formula & space group & experimental value & functional & result \\
\hline
Cu₂InBS₄ & I4̄ & - & HSE & calculated least direct gap 2.50 eV; calculated band gap with spin-orbit coupling 2.45 eV; density 4.47 g/cm³; energy above competing phases 23 meV/atom \\
MgGeBr₄ & P2/m & - & HSE & calculated least direct gap 3.81 eV \\
Mo2TeSe3 & Cmce & Mo2TeSe3 (alloy, P63/mmc): optical gap = 1.42 eV (1 layer, photoluminescence peak) & HSE & calculated least direct gap 1.55 eV; calculated band gap with spin-orbit coupling 1.33 eV \\
rorisite (CaClF) & P4/nmm & - & HSE & calculated least direct gap 7.29 eV \\